DFT results

| compound | symmetry | case | method | remark | result | experiment |
|---|---|---|---|---|---|---|
| Fe2CoNi | Pmma | +2% biaxial strain in the (010) plane | DFT-PBEsol | - | average volume per atom 10.9 Å^3/atom | - |
| ordered Ge0.25Si0.75 | Pmn2_1 | +0.75% biaxial strain in the (001) plane | Tersoff (force field) | - | E_strained − E_unstrained 1.013 meV per atom; average in-plane normal stress (+ tensile, − compressive) 1.055 GPa | - |
| AuNi2Sn | Ama2 | - | DFT-PBE | doubtful: it includes the strain energy of another functional's geometry | ΔHf -0.01 eV/atom | - |
| Hg4Zn4S3Te5 | P3m1 | - | Stillinger-Weber (force field) | - | average volume per atom 27.1 Å^3/atom | - |
| ordered PtGe0.5Si0.5 | Pmc2_1 | +3% biaxial strain in the (001) plane | DFT-r2SCAN | - | average volume per atom 16.3 Å^3/atom | - |
| rubidium molybdate | Fd-3m | - | DFT-PBEsol | - | elastic constant C44 14.18 GPa; polycrystalline Poisson's ratio ν (Hill average) 0.292; longitudinal wave velocity of the polycrystalline aggregate 3.960 km s⁻¹; transverse sound velocity vt of the polycrystalline aggregate 2.145 km s⁻¹; Debye temperature from elastic constants 265.7 K | - |
| TiSi2C3 | I-4m2 | +2% biaxial strain in the (001) plane, other dimensions held | DFT-PBE | doubtful | relative permittivity εr (electronic contribution, averaged over directions) 10.91 | - |
| NbMo | Cmmm | -3% biaxial strain in the (001) plane | MACE-MPA-0 (machine-learned potential) | - | E_strained − E_unstrained 34.23 meV per atom; average in-plane normal stress (+ tensile, − compressive) -11.51 GPa | - |
| ThIrAl | P-62m | on the lattice of ThIrGa | DFT-r2SCAN | - | electronic DOS in a window of about ±0.2 eV centered on the Fermi energy 0.570 states/eV per atom | - |
| tantalum tetratelluride | P4/mcc | -3.6% biaxial strain in the (001) plane | DFT-PBEsol | - | unit-cell parameter a 6.254 Å; c lattice constant 6.843 Å; mass per unit volume 8.579 g/cc; average nearest-neighbor distance ⟨dNN⟩ 2.845 Å; minimum first-shell distance around Te 2.845 Å; maximum first-shell bond length around tellurium 3.214 Å | unstrained TaTe4 (P4/mcc): a = 6.515, c = 6.811 Å (X-ray diffraction) |
| BiVO4 | Cmmm | - | PET-MAD-S 1.6 (machine-learned potential) | - | VRH shear modulus G 65.82 GPa; Hill-averaged Young's modulus 173.2 GPa; polycrystalline Poisson's ratio ν (Hill average) 0.315; longitudinal wave velocity of the polycrystalline aggregate 5.898 km s⁻¹; transverse sound velocity vt of the polycrystalline aggregate 3.063 km s⁻¹; Debye temperature from elastic constants 436.5 K | - |
| BiSbSe3 | - | nanosheet | DFT-PBEsol | - | CBM depth below vacuum 5.02 eV | - |
| CdZnC4N4S4 | I-4 | +1.2% uniaxial strain along [001] | DFT-PBE | - | calculated band-gap energy 3.81 eV | - |
| BeSrF4 | Pmmn | - | LAK | doubtful: it includes the strain energy of another functional's geometry | ΔHf -3.92 eV/atom | - |
| inverse Heusler Fe2NiSi | - | at 15 GPa | MS2 | - | total magnetic moment per atom 1.22 μ_B/atom | Fe2NiSi (inverse Heusler, Hg2CuTi type, F-43m) at ambient pressure: saturation moment per atom 1.025 μB (SQUID magnetometry) |
| Mg3HgO4 | Cm | - | DFT-PBEsol | - | CBM effective mass 0.27 mₑ | - |